Computed values

We ran revTPSS on Ca₄SnGeTe₆ in C2/m (remark: doubtful) and found that its mean electron mass is 0.13 m_e.
When Ti2NbN3 in Immm is calculated with PET-MAD-S 1.6 (machine-learned potential), the volume is 9.9 Å³/atom.
When TaWSi₂ in R-3m is calculated with rVV10 (remark: doubtful: it includes the strain energy of another functional's geometry), the energy of formation is 0.37 eV/atom.
When BaSrRu₂Rh₄In₈ in P2/m is calculated with HISS+SOC, the density of states within about 0.4 eV of the Fermi level is 0.403 states/eV per atom.
We ran DFT (PBEsol) on Ni2AuIn in F-43m and found that its density of states within about 0.2 eV of the Fermi level is 0.632 states/eV per atom and its mean Fermi velocity is 5.469 10⁵ m/s.
We ran LAK on NaIn₂Cl₃ in Immm and found that its theoretical band gap is 1.93 eV.
We ran vdW-DF2 on K2NiF4-type Ba₂ZrO₄ (shear strain of +4.5% between the [001] and [100] directions) (remark: doubtful) and found that its mean electron mass is 0.61 m_e.
We ran DFT (PBEsol) on Ta₄MoRuC₂N₄ in Cm (ε_biax = +0.5% in the (001) plane) and found that its volume is 11.3 Å³/atom.
When HfZnGa₂ in P4/mmm is calculated with RPA@r²SCAN (remark: doubtful: it includes the strain energy of another functional's geometry), the energy of formation is -0.39 eV/atom.
When C₄Cl₄S₃ in P-1 (under 2 GPa) is calculated with B3PW91, the theoretical smallest direct gap is 3.483 eV.
When oP10-iron tetraboride is calculated with r²SCAN+rVV10, the density of states within about 0.2 eV of the Fermi level is 0.355 states/eV per atom.
When SrMnIn₃ in Pm-3m is calculated with vdW-DF-cx, the largest spin moment on one atom is 2.652 μB.
We ran PET-OMat-S (machine-learned potential) on Li₃BiO₄ in I-42m and found that its shear modulus (Hill average) is 29.52 GPa, its Young's modulus (Hill average) is 75.00 GPa, its elastic constant C11 is 76.00 GPa, its elastic constant C12 is 44.90 GPa, its elastic constant C13 is 43.61 GPa and its elastic constant C33 is 73.83 GPa.
When SnH₈ in I-4m2 (under 1 GPa) is calculated with mTASK, the hole mass (harmonic mean over directions) is 2.227 m_e.
We ran LAK on Be4FePb in F-43m and found that its volume is 11.0 Å³/atom.
We ran PET-MAD-S 1.6 (machine-learned potential) on CaLaGeSn in Amm2 and found that its shear modulus (Hill average) is 30.14 GPa, its Young's modulus (Hill average) is 75.32 GPa, its Poisson's ratio (Hill average) is 0.249, its longitudinal speed of sound in a polycrystal is 4.109 km/s, its transverse speed of sound in a polycrystal is 2.374 km/s and its elastic Debye temperature is 256.1 K.
When indium trifluoride in R-3c (ε_biax = +0.75% in the (0001) plane) is calculated with PET-OMat-S (machine-learned potential), the energy relative to the unstrained cell is 0.097 meV/atom and the mean in-plane stress, positive in tension is 0.130 GPa.
We ran r2SCAN meta-GGA on TiGe2 in Pnma (on the lattice of WGe2) (remark: doubtful: a control may not isolate what it is meant to, or may not be quite as described) and found that its reflectance at 589 nm is 54.53 %, its refractive index at 589 nm is 3.867, its extinction coefficient at 589 nm is 3.215, its refractive index at 193 nm is 1.454 and its extinction coefficient at 193 nm is 2.979.
When MoPd₄Ag in Pmmm (ε_biax = +1.2% in the (010) plane) is calculated with optPBE-vdW, the density of states within about 0.2 eV of the Fermi level is 0.612 states/eV per atom, the energy relative to the unstrained cell is 2.599 meV/atom and the mean in-plane stress, positive in tension is 2.156 GPa.
When La₂Au₃Al₄Ge in P-4m2 (-2% strain applied along the [100] axis) is calculated with PET-OMat-S (machine-learned potential), the volume is 20.8 Å³/atom.
When Ba₂CoNiSb₂ in P-6m2 is calculated with MACE-MPA-0 (machine-learned potential), the elastic constant C44 is 20.93 GPa, the Poisson's ratio (Hill average) is 0.312, the longitudinal speed of sound in a polycrystal is 3.420 km/s, the transverse speed of sound in a polycrystal is 1.788 km/s and the elastic Debye temperature is 193.9 K.
We ran r2SCAN meta-GGA on Mn2Co3GaS8 in R-3m (remark: not the ground state) and found that its energy of formation is -0.73 eV/atom.
When AlGaIn6N6P2 in Cm is calculated with SevenNet-0 (machine-learned potential), the bulk modulus is 92 GPa.
When LuAuSi in P-6m2 (+2.25% strain applied along the [0001] axis) is calculated with MS0, the volume is 18.7 Å³/atom. Measurements on unstrained LuAuSi (P-6m2) find a volume of 18.79 Å³/atom (diffraction).